Computed values

* D03 Fe3Ga (space group Fm-3m): DFT (r2SCAN) magnetic moment per atom 1.91 μB/atom
* o-terbium manganite: revPBE (remark: in its own antiferromagnetic order; 4f moments left out) magnetic moment per atom 0.00 μB/atom
* CdCl2-type nickelous iodide (space group R-3m): HSEsol (remark: in its own antiferromagnetic order) magnetic moment per atom 0.00 μB/atom
* Heusler Ni2HfAl (space group Fm-3m): AM05 magnetic moment per atom 0.00 μB/atom
* monoclinic tungsten(IV) oxide: vdW-DF-cx magnetic moment per atom 0.00 μB/atom
* CrOCl (space group Pmmn): DFT (PBEsol) (remark: in its own antiferromagnetic order) magnetic moment per atom 0.00 μB/atom
* Ru2MnGe (space group Fm-3m): RPBE (remark: in its own antiferromagnetic order) magnetic moment per atom 0.00 μB/atom
* elpasolite cesium sodium iron chloride: optB86b-vdW (remark: in its own antiferromagnetic order) magnetic moment per atom 0.00 μB/atom
* pyrophanite (MnTiO3) (space group R-3): optB88-vdW (remark: in its own antiferromagnetic order) magnetic moment per atom 0.00 μB/atom
* Heusler Co2TiAl: r²SCAN+D3 (remark: in its own antiferromagnetic order) magnetic moment per atom 0.00 μB/atom [measured: saturation moment per atom 0.175 μB (L2_1)]
* terbium orthoferrite (TbFeO3) (space group Pnma): RPBE (remark: in its own antiferromagnetic order; 4f moments left out) magnetic moment per atom 0.00 μB/atom
* tetragonal dimanganese antimonide (space group P4/nmm): rev-vdW-DF2 magnetic moment per atom 0.47 μB/atom [measured: saturation moment per atom 0.624 μB]
* L21 Cu2MnAl: DFT (PBEsol) magnetic moment per atom 0.85 μB/atom [measured: saturation moment per atom 0.9 μB]
* zinc chromite (ZnCr2O4) (space group Fd-3m): revPBE+D3 (remark: in its own antiferromagnetic order) magnetic moment per atom 0.00 μB/atom
* B19 TiPt (space group Pmma): DFT (LDA) magnetic moment per atom 0.00 μB/atom
* Heusler Fe2VSn: DFT (PBEsol) (remark: in its own antiferromagnetic order) magnetic moment per atom 0.00 μB/atom
* post-perovskite calcium iridate: hybrid DFT (HSE06) (remark: in its own antiferromagnetic order) magnetic moment per atom 0.00 μB/atom [measured: saturation moment per atom 0.008 μB (polycrystal, 5 K, SQUID magnetometry)]
* copper(II) metaborate (CuB2O4) (space group I-42d): DFT (LDA) (remark: in its own antiferromagnetic order) magnetic moment per atom 0.00 μB/atom
* full-Heusler Mn2VAl: MS2 magnetic moment per atom 0.50 μB/atom [measured: saturation moment per atom 0.455 μB (L2_1)]
* zircon gadolinium orthovanadate: revPBE (remark: in its own antiferromagnetic order) magnetic moment per atom 0.00 μB/atom
* CeCo3B2 (space group P6/mmm): rVV10 magnetic moment per atom 0.00 μB/atom
* spinel LiTi2O4 (space group Fd-3m): optB88-vdW magnetic moment per atom 0.00 μB/atom
* θ-Fe4Al13 (space group C2/m): vdW-DF-cx magnetic moment per atom 0.00 μB/atom
* Fe2Mo3O8 (space group P63mc): LAK (remark: in its own antiferromagnetic order) magnetic moment per atom 0.00 μB/atom